Calculated properties

tetragonal In$_{4}$CdAs$_{4}$Te (I-4) by r2SCAN+rVV10 → average volume per atom 29.4 A^3/atom
trechmannite (AgAsS$_{2}$) by r2SCAN meta-GGA → average volume per atom 22.1 A^3/atom [measured: volume 21.44 Å³/atom (diffraction)]
MoB (Pnma), (410) surface by r2SCAN meta-GGA → work function φ 4.76 eV
monoclinic HgK$_{2}$Se$_{2}$ (C2/m) by r2SCAN+rVV10 → ρ 4.27 g cm⁻³, formation energy with respect to competing phases 19 meV atom⁻¹, E$_{coh}$ 2.58 eV/atom
orthorhombic AlLiRb$_{2}$As$_{2}$ (Ibam), (010)-oriented surface by r2SCAN+rVV10 → ionization potential (semilocal DFT) 1.74 eV, EA (semi-local DFT) -0.11 eV
monoclinic Hf$_{4}$Ge$_{7}$MoF$_{32}$ (Pm) by r2SCAN+rVV10 (remark: the magnetic order is undecided) → largest atomic magnetic moment 2.19 μB, net magnetization 0.07 T, E(lowest non-FM order) − E(FM) 0.0 meV per magnetic atom
rhombohedral YCeN$_{2}$ (R-3m) by r2SCAN meta-GGA → modulus of elasticity in shear 100 GPa, Young's modulus E 243 GPa
monoclinic GaSbO$_{4}$ (P2$_{1}$/c) by r2SCAN meta-GGA → B$_{0}$ 205 GPa
ScGe (Cmcm) by r2SCAN meta-GGA → enthalpy of formation -0.90 eV/atom
tetragonal CuTiMg (P4/nmm), (001)-oriented surface by r2SCAN meta-GGA → work function φ 3.97 eV
tetragonal TaGa$_{2}$Mg$_{2}$Lu$_{3}$O$_{12}$ (I4$_{1}$/a) by r2SCAN meta-GGA → ρ 7.61 g cm⁻³, E$_{coh}$ 6.31 eV/atom
Cu2InS3 (Cc) by r2SCAN meta-GGA → B$_{0}$ 77 GPa
Sc17Ti4Ta4C21 (P-1), (001) surface by r2SCAN meta-GGA → E$_{surf}$ 2.01 J/m²
monoclinic ZrHfCa$_{2}$O$_{6}$ (P2$_{1}$/c), (001)-oriented surface, against: GaAs by HSE06, as a correction to r2SCAN (remark: from the mean of two faces 1.4 eV apart; about 1.2 eV more on a face of like energy) → ionization energy (HSE06) 6.34 eV, electron affinity χ calculated with HSE06 0.46 eV
orthorhombic Nb$_{2}$SrSe$_{4}$ (Pbcn), (100)-oriented surface by r2SCAN+rVV10 → work function φ 1.86 eV
orthorhombic Bi$_{2}$Ag$_{4}$O$_{5}$ (Pnna) by HSE06 hybrid DFT → average volume per atom 17.5 A^3/atom [measured: volume 16.22 Å³/atom (diffraction)]